Calculated properties

At the HSE level, CdZnFr$_2$As$_2$ in P$\bar{6}$m2, No. 187 shows a theoretical E$_g$ (direct) of 0.156 eV.

When Zn4RbAs3 (P4/mmm) is measured, the band gap is 0.58 eV (polycrystal, Arrhenius fit of intrinsic resistivity above 595 K). At the HSE level, Zn$_4$RbAs$_3$ in P4/mmm, No. 123 shows a theoretical E$_{gap}$ of 0.66 eV.

At the rev-vdW-DF2 level, WSnS2Se2 in R3m (at 4.5 GPa) (remark: doubtful: the average over energy may be far from the value at the Fermi level itself, and can even change the other way) shows a DOS near E$_F$ (about ±0.2 eV) of 0.314 states/eV per atom.

At the r²SCAN level, Mg$_4$STe$_3$ in R3m, No. 160 shows a volume of 30.7 A^3/atom.

According to MS1, Si2SnGe in C2/m (remark: doubtful: a label or description may not fit the structure that was computed) has a volume of 26.4 A^3/atom.

According to HSE, ZnAu$_6$Sc in C2/m, No. 12 (C2/m site ordering) (remark: doubtful: it includes the strain energy of another functional's geometry) has a ΔE$_f$ of -0.31 eV per atom.

At the r2SCAN+rVV10 level, Al$_2$BaB$_2$O$_7$ in Cmcm, No. 63 shows an electron effective mass of 0.45 m_0.

According to TPSS, cassiterite (SnO$_2$) (remark: doubtful: it includes the strain energy of another functional's geometry) has a relative total energy (Pbcn phase taken as zero) of -15.32 meV per atom.

At the r²SCAN level, Nb$_{11}$Ti in Cmmm, No. 65 shows a volume of 17.9 A^3/atom.

According to optB88-vdW, La2AlSi in Amm2 (-4.5% biaxial strain in the (010) plane) has a DOS near E$_F$ (about ±0.2 eV) of 0.712 states/eV per atom, an energy relative to the unstrained structure of 36.98 meV per atom and a mean biaxial stress (tension positive) of -4.961 GPa.

When Al (Fm-3m) is measured, the volume is 16.41 Å³/atom (diffraction). According to WC, face-centered cubic Al has a volume of 16.2 A^3/atom.

At the rev-vdW-DF2 level, WMo3S6Se2 in Imm2 (remark: doubtful) shows an electron effective mass of 0.68 m_0.

According to GGA-PBEsol, V$_2$ZnSe$_4$ in C2/m, No. 12 (+1% (001) biaxial strain) has a volume of 18.0 A^3/atom.

At the r²SCAN level, Ru$_4$PtPd$_4$Co$_4$ in I4/m, No. 87 shows a DOS near E$_F$ (about ±0.4 eV) of 1.097 states/eV per atom, a spin polarisation near the Fermi level of -23.27 % and a largest single-site spin moment (m$_{max}$) of 2.137 Bohr magnetons.

At the r2SCANh level, Zn$_2$HgCdTe$_4$ in Pm, No. 6 (+2.4% (001) biaxial strain) shows a theoretical E$_g$ (direct) of 1.063 eV.

At the r2SCAN-L level, CuO in P4$_2$/mmc, No. 131 shows a DOS near E$_F$ (about ±0.2 eV) of 0.556 states/eV per atom and a mean Fermi speed of 2.955 10⁵ m/s.

At the SevenNet-0 (machine-learned potential) level, ZnAg$_4$Sr in P$\bar{6}$m2, No. 187 (+3% (0001) biaxial strain) shows an energy relative to the unstrained structure of 8.307 meV per atom and a mean biaxial stress (tension positive) of 1.938 GPa.

According to PET-MAD-S 1.6 (machine-learned potential), Sr3SnS4 in Pm-3m has a K$_0$ of 53 GPa.

Experiment gives unstrained MnCsBr3 (P63/mmc) an ordered moment of 3.3 μB (for Mn, extrapolated to 0 K, by neutron scattering). At the r²SCAN level, MnCsBr$_3$ in P6$_3$/mmc, No. 194 (-2% (0001) biaxial strain) (remark: not the ground state) shows a largest single-site spin moment (m$_{max}$) of 4.595 Bohr magnetons, an orbital magnetic moment μ$_L$ of the most magnetic species of 0.013 Bohr magnetons, an energy relative to the unstrained structure of 3.220 meV per atom and a mean biaxial stress (tension positive) of -0.822 GPa.

At the PBEsol+U level, Ti$_4$N$_3$O in Cmmm, No. 65 shows a DOS near E$_F$ (about ±0.2 eV) of 0.396 states/eV per atom.

According to PET-MAD-S 1.6 (machine-learned potential), Rh$_3$Nb$_2$ in Immm, No. 71 has a K$_0$ of 206 GPa.

According to MACE-MPA-0 (machine-learned potential), TiZnN$_2$ in I$\bar{4}$2d, No. 122 has a lowest optical phonon frequency at Γ (imaginary shown as negative) of 139.5 cm-1.

At the LDA+U level, CrHfF6 in I4/mmm (spins ferromagnetic) shows a net magnetization of 0.50 μB/atom.

At the HSEsol level, CrRbSe$_2$ in R$\bar{3}$m, No. 166 (parallel spins) shows a largest single-site spin moment (m$_{max}$) of 3.189 Bohr magnetons.